PtGe (space group P-3m1) / r2SCAN meta-GGA / density: 10.98 g/cm³ / mean distance to the nearest neighbour: 2.404 Å / lattice constant a: 3.486 Å / lattice constant c: 15.39 Å / mean distance from the Pt site to its 4 nearest neighbours: 2.445 Å
2H-AgCoO2 (space group P63/mmc) / DFT (PBE) / density: 7.339 g/cm³ / mean distance to the nearest neighbour: 1.980 Å / lattice constant a: 2.891 Å / lattice constant c: 12.43 Å / mean distance from the Co site to its 6 nearest neighbours: 1.922 Å
Cs2O (space group P63/mmc) / DFT (PBE) / density: 4.823 g/cm³ / mean distance to the nearest neighbour: 3.133 Å / lattice constant a: 4.971 Å / lattice constant c: 9.066 Å / mean distance from the O site to its 3 nearest neighbours: 2.870 Å [measured: Cs2O (R-3m): density = 4.65 g/cm³]
LaYGa2O6 (space group I-42m) / DFT (PBEsol) / density: 6.836 g/cm³ / mean distance to the nearest neighbour: 2.043 Å / lattice constant a: 5.389 Å / lattice constant c: 7.749 Å / mean distance from the Ga site to its 6 nearest neighbours: 1.961 Å
In2AlSb3 (space group P3m1) / DFT (PBEsol) / density: 5.277 g/cm³ / mean distance to the nearest neighbour: 2.745 Å / lattice constant a: 4.504 Å / lattice constant c: 22.28 Å / mean distance from the Sb site to its 4 nearest neighbours: 2.768 Å
YGaAl2O6 (space group R32) / DFT (PBE) / density: 5.120 g/cm³ / mean distance to the nearest neighbour: 1.916 Å / lattice constant a: 5.162 Å / lattice constant c: 13.01 Å / mean distance from the Ga site to its 3 nearest neighbours: 1.924 Å
bcc elemental tantalum / DFT (PBE) / density: 16.46 g/cm³ / mean distance to the nearest neighbour: 2.873 Å / lattice constant a: 3.318 Å / mean distance from the Ta site to its 8 nearest neighbours: 2.873 Å [measured: density = 16.6 g/cm³ (cubic), a = 3.303 Å (bcc, bulk)]
Sr2NbTiO6 (space group I4/m) / DFT (PBEsol) / density: 5.545 g/cm³ / mean distance to the nearest neighbour: 2.108 Å / lattice constant a: 5.574 Å / lattice constant c: 7.942 Å / mean distance from the Nb site to its 6 nearest neighbours: 1.997 Å
BaSrZrTiO6 (space group Pmm2) / DFT (PBEsol) / density: 5.697 g/cm³ / mean distance to the nearest neighbour: 2.105 Å / lattice constant a: 5.686 Å / lattice constant b: 5.695 Å / lattice constant c: 4.141 Å / mean distance from the Zr site to its 6 nearest neighbours: 2.077 Å
PbSiO4 (space group Cmmm) / DFT (PBEsol) (remark: doubtful) / density: 7.654 g/cm³
rhombohedral graphite (C) (space group R-3m), started as C2/m / rev-vdW-DF2 / density: 2.285 g/cm³ / mean distance to the nearest neighbour: 1.424 Å / lattice constant a: 2.466 Å / lattice constant c: 9.946 Å / shortest distance from C to another atom: 1.424 Å [measured: a = 2.46, c = 10.061 Å (rhombohedral graphite, hexagonal axes, X-ray diffraction); C (graphite, P63/mmc): density = 2.22 g/cm³ (293 K)]
cubic calcium zirconium trioxide / r2SCAN meta-GGA / density: 4.283 g/cm³ / mean distance to the nearest neighbour: 2.226 Å / lattice constant a: 4.112 Å / mean distance from the Zr site to its 6 nearest neighbours: 2.056 Å [measured: a = 4.02 Å (diffraction); CaZrO3 (perovskite type, Pnma): density = 4.621 g/cm³ (X-ray cell volume)]
AgCuI2 (space group P3m1) / DFT (PBEsol) / density: 5.895 g/cm³ / mean distance to the nearest neighbour: 2.642 Å / lattice constant a: 4.341 Å / lattice constant c: 7.338 Å / mean distance from the I site to its 4 nearest neighbours: 2.697 Å
W2VN3 (space group Pmn2_1) / DFT (PBE) / density: 12.96 g/cm³ / mean distance to the nearest neighbour: 2.139 Å / lattice constant a: 2.848 Å / lattice constant b: 8.417 Å / lattice constant c: 4.922 Å / mean distance from the W site to its 6 nearest neighbours: 2.166 Å
ZnSnO2 (space group P4mm) / PBE+D3(BJ) / density: 5.333 g/cm³ / mean distance to the nearest neighbour: 2.071 Å / lattice constant a: 3.880 Å / lattice constant c: 4.469 Å / mean distance from the Zn site to its 4 nearest neighbours: 2.017 Å
In2CO (space group P3m1) / DFT (PBE) / density: 6.270 g/cm³ / mean distance to the nearest neighbour: 2.211 Å / lattice constant a: 3.701 Å / lattice constant c: 5.751 Å / mean distance from the In site to its 4 nearest neighbours: 2.235 Å